Simulation summary

| crystal | symmetry | case | method | remark | result | observed |
|---|---|---|---|---|---|---|
| PtSTe | P-6m2 | - | PBE+D3(BJ) | - | formation energy 0.00 eV/atom | - |
| rutile-type ZrO2 | P42/mnm | +3.6% biaxial strain in the (001) plane, other dimensions held | GGA-PBE | - | lowest optical phonon at the zone centre (negative if imaginary) 83.81 cm⁻¹ | - |
| CoPtSi2 | P21 | - | MACE-MPA-0 (machine-learned potential) | - | volume 12.7 Å³/atom | - |
| MoReS4 | - | sheet, +2% biaxial strain in its plane | DFT-LDA | - | work function 4.68 eV | - |
| FeSbAsS | P4/nmm | - | GGA-PBE | - | volume 20.2 Å³/atom | - |
| Zn3HgTe4 | P63mc | - | GGA-PBEsol | - | mean electron effective mass 0.06 m_e | - |
| zinc-blende GaAs | F-43m | +0.75% biaxial strain in the (110) plane | PBE0 | - | computed band gap 1.32 eV | unstrained GaAs (F-43m): band gap = 1.4 eV (300 K) |
| NaS | F-43m | - | GGA-PBEsol | - | formation energy -0.01 eV/atom | Na2S2 (P-62m): formation enthalpy = -397 kJ/mol (298 K) |
| Pb2TiRuO6 | I4/m | -0.8% uniaxial strain along [001] | r2SCAN meta-GGA | - | mean transverse strain 0.274 % | - |
| wurtzite InAs | P63mc | -1% biaxial strain in the (0001) plane | SevenNet-0 (machine-learned potential) | - | volume 29.3 Å³/atom | unstrained InAs (F-43m): volume = 27.79 Å³/atom (diffraction) |
| Si3Ge2C3 | Cmm2 | +1.5% biaxial strain in the (001) plane, other dimensions held | GGA-PBE | - | mean distance to the nearest neighbour 2.042 Å; shortest distance from C to its first shell of neighbours 1.978 Å; longest distance from C to its first shell of neighbours 2.101 Å | - |
| cubic CaTiO3 | Pm-3m | - | GGA-PBEsol | without LO-TO splitting | highest zone-center phonon frequency 589 cm-1 | - |
| ReSSe | - | two-dimensional crystal | GGA-PBEsol | - | density of states within about 0.2 eV of the Fermi level 0.548 states/eV per atom; largest spin moment on one atom 0.000 μB; spin polarisation near the Fermi level 14.88 % | - |
| ordered Hf0.5Zr0.5O2 | P-4m2 | - | vdW-DF | doubtful | hole mass (harmonic mean over directions) 1.206 m_e | - |
| TiHfSi | P63/mmc | +2.4% biaxial strain in the (0001) plane | PET-OMAD-S (machine-learned potential) | without LO-TO splitting | highest zone-center phonon frequency 310 cm-1 | - |
| Ag3Cu3Sn2 | Pmm2 | - | PET-OMat-S (machine-learned potential) | - | volume 17.1 Å³/atom | - |
| ordered Si0.5Ge0.5 | P3m1 | -1% uniaxial strain along [1-100] | DFT-LDA | - | energy relative to the unstrained cell 1.131 meV/atom; uniaxial stress, positive in tension -1.643 GPa | - |
| KAgGeS3 | P21 | - | PET-MAD-S 1.6 (machine-learned potential) | - | lowest optical phonon at the zone centre (negative if imaginary) 27.06 cm⁻¹ | - |
| VSnSe4 | - | two-dimensional crystal, -1% uniaxial strain in its plane, at right angles to a shortest lattice vector | GGA-PBEsol | - | work function 5.37 eV | - |
| Pb4SnS5 | Immm | +6.75% shear strain between [100] and [001] | r2SCAN meta-GGA | - | energy relative to the unstrained cell 23.06 meV/atom; shear stress 4.186 GPa | - |
| RuIr2NbO8 | Cmmm | - | MACE-MPA-0 (machine-learned potential) | - | lowest optical phonon at the zone centre (negative if imaginary) 47.05 cm⁻¹ | - |
| ordered Sc0.5In0.25Al0.25N | Cm | - | AM05 | - | computed smallest direct gap 1.552 eV | - |
| BaNi2As2O8 | R-3 | - | PBE+U | - | lattice constant a 5.021 Å; lattice constant c 24.01 Å | a = 4.94, c = 23.43 Å (rhombohedral honeycomb layered, hexagonal setting) |
| ordered InGa0.5Al0.5O3 | Cm | +1% biaxial strain in the (100) plane, other dimensions held | MACE-MPA-0+D3(BJ) (machine-learned potential) | - | energy relative to the unstrained cell 2.209 meV/atom; mean in-plane stress, positive in tension 2.925 GPa | - |
| Pb3ZrTi2O9 | P4/mmm | - | WC | doubtful: it includes the strain energy of another functional's geometry | formation energy -2.40 eV/atom | - |
| Ruddlesden–Popper Sr4Ti3O10 | - | +0.8% uniaxial strain along [100] | rigid-ion Morse (force field) | - | energy relative to the unstrained cell 0.396 meV/atom; uniaxial stress, positive in tension 1.222 GPa | - |
| MnFePdNi5 | Amm2 | -3.6% uniaxial strain along [010] | MACE-MPA-0 (machine-learned potential) | - | energy relative to the unstrained cell 7.408 meV/atom; uniaxial stress, positive in tension -5.167 GPa | - |
| 1T-HfS2 | P-3m1 | - | PBE+D3(BJ) | - | volume 21.5 Å³/atom | - |
| SnSi7 | P-43m | - | GGA-PBE | without LO-TO splitting | highest zone-center phonon frequency 470 cm-1 | - |
| Zr2TiMoSe8 | P2/m | - | PBE+D3(BJ) | doubtful: the average over energy may be far from the value at the Fermi level itself, and can even change the other way | density of states within about 0.4 eV of the Fermi level 0.462 states/eV per atom | - |
| MgBrI | P3m1 | +1.6% uniaxial strain along [11-20] | PBE+D3(BJ) | - | lowest optical phonon at the zone centre (negative if imaginary) 77.27 cm⁻¹ | - |
| ordered Mg0.5Zn0.5Ga0.5Al1.5O4 | R3m | - | GLLB-SC | - | computed band gap 6.69 eV | - |